First-principles data

At the mTASK level, BeCu2SnS4 (space group I-42m) shows a theoretical smallest direct gap of 0.697 eV. At the rVV10 level, YPSe4 (space group #2) (under 1.5 GPa) shows a theoretical smallest direct gap of 0.808 eV. According to QSGW, B2NAs (space group #115) has a theoretical smallest direct gap of 1.041 eV. At the r2SCAN+SOC level, ordered PbS0.5Se0.25Te0.25 (space group #99) (+1.5% uniaxial deformation along [100]) (remark: doubtful: the gap is so narrow that the bands may be crossed or inverted) shows a theoretical smallest direct gap of 0.409 eV. According to GW (G₀W₀@r2SCAN), ZnS (zinc sulphide) (space group #156) (sheared by +5.4% between the [0001] and [1-100] axes) has a theoretical smallest direct gap of 3.536 eV. As measured, unstrained ZnS (sphalerite, F-43m) has a band gap of 3.6 eV. According to HSE06, Cd3Zn3S2Te4 (space group #8) (+1% (001) biaxial strain) has a theoretical smallest direct gap of 1.055 eV, an energy relative to the unstrained cell of 1.609 meV/atom and a mean in-plane stress, positive in tension of 0.884 GPa. At the GGA-PBEsol level, RbLi2SbBr6 (space group R-3) (+0.8% biaxial strain in the (0001) plane) shows a theoretical smallest direct gap of 2.931 eV. At the r2SCAN+rVV10 level, the hafnium zirconium platinum selenide HfZrPtSe6 (space group #8) shows a theoretical smallest direct gap of 0.936 eV. At the GGA-PBEsol level, LuGe2NbO8 (space group #82) shows a theoretical smallest direct gap of 2.892 eV. At the LDA level, monoclinic barium bismuthate (space group #12) (+2% (001) biaxial strain) (remark: doubtful: the gap is so narrow that the bands may be crossed or inverted) shows a theoretical smallest direct gap of 1.031 eV. According to r2SCANh, CdHgSe2 (space group R3m) has a theoretical smallest direct gap of 0.530 eV. According to DD-r2SCANH, RaMgBiH (space group P3m1) has a theoretical smallest direct gap of 2.519 eV. At the MGGAC level, ZnAlAsS (space group #160) (+3% (10-10) biaxial strain) shows a theoretical smallest direct gap of 2.108 eV. At the HSE06 level, intermetallic NbPtGa (space group #216) (+1% uniaxial deformation along [001]) shows a theoretical smallest direct gap of 1.012 eV. According to HSE06+D3, chloromagnesite (magnesium chloride) (sheared by +5.4% between the [1-100] and [11-20] axes) has a theoretical smallest direct gap of 6.996 eV, an energy relative to the unstrained cell of 5.550 meV/atom and a shear stress of 1.438 GPa. As measured, unstrained MgCl2 (R-3m) has a band gap of 9.2 eV. According to DD-RSH-CAM+SOC, tetragonal zirconium dioxide (sheared by +4.5% between the [100] and [001] axes) has a theoretical smallest direct gap of 6.918 eV. In the lab, ZrO2 (tetragonal, P42/nmc) shows a smallest direct gap of 5.87 eV (film, nanostructure, 5 nm layers in Al2O3 nanolaminate, Al2O3 absorption subtracted, optical transmission and reflection). At the r²SCAN level, ZnIn2S2Se2 (space group #1) (under 8 GPa) shows a theoretical smallest direct gap of 1.796 eV. According to HISS, Mg2Pb3S3Se2 (space group #166) (+2% (10-10) biaxial strain) has a theoretical smallest direct gap of 1.728 eV, an energy relative to the unstrained cell of 6.278 meV/atom and a mean in-plane stress, positive in tension of 2.068 GPa. According to LDA, Al3PAs2 (space group #119) (under 3 GPa) has a theoretical smallest direct gap of 1.725 eV. According to B3LYP, the gallium aluminum arsenide GaAl2As3 (space group #36) has a theoretical smallest direct gap of 2.453 eV. According to RS-DDH, ordered Ba0.5Sr0.5O2 (space group #65) has a theoretical smallest direct gap of 5.479 eV. According to HSEsol, Mo2CrS2Se4 (space group #156) (-1% (0001) biaxial strain) (remark: not the ground state; doubtful: the gap is so narrow that the bands may be crossed or inverted) has a theoretical smallest direct gap of 0.025 eV. According to HSE06, BePb4SSe4 (space group R3m) has a theoretical smallest direct gap of 1.851 eV and a hole mass (harmonic mean over directions) of 0.604 m_e. According to r²SCAN, ordered In0.8Ga0.2P0.2As0.8 (space group #160) (+3% (0001) biaxial strain) has a theoretical smallest direct gap of 0.226 eV. At the B1WC level, ordered Mg0.2Zn0.8S (space group #160) (with the lattice vectors of MgCd4S5) shows a theoretical smallest direct gap of 2.379 eV. At the r²SCAN level, ordered Mg0.2Cd0.2Zn0.6S (space group #160) shows a theoretical smallest direct gap of 2.309 eV. At the GW (G₀W₀@r2SCAN) level, CsIO3 (space group Pmn21) shows a theoretical smallest direct gap of 4.487 eV and a median energy of the optical transitions of 9.837 eV. In the lab, CsIO3 (R3m) shows a band gap of 4.2 eV (powder). At the HSE06 level, the barium titanium niobium oxide BaTiNb2O8 (space group #164) shows a theoretical smallest direct gap of 4.538 eV. According to B3PW91, the bismuth tin selenide Bi2SnSe5 (space group #1) has a theoretical smallest direct gap of 2.210 eV. According to TASK, GaBr2I (space group #12) has a theoretical smallest direct gap of 2.314 eV. At the DD-r2SCANH level, ZnPb3S4 (space group C2/m) shows a theoretical smallest direct gap of 1.602 eV. At the GGA-PBEsol level, ordered Ge0.8Si0.2 (space group #12) shows a theoretical smallest direct gap of 0.555 eV. When Ge0.8Si0.2 (hexagonal (lonsdaleite, 2H) random alloy, P63/mmc) is measured, the band gap is 0.57 eV (nanostructure, 4 K, photoluminescence).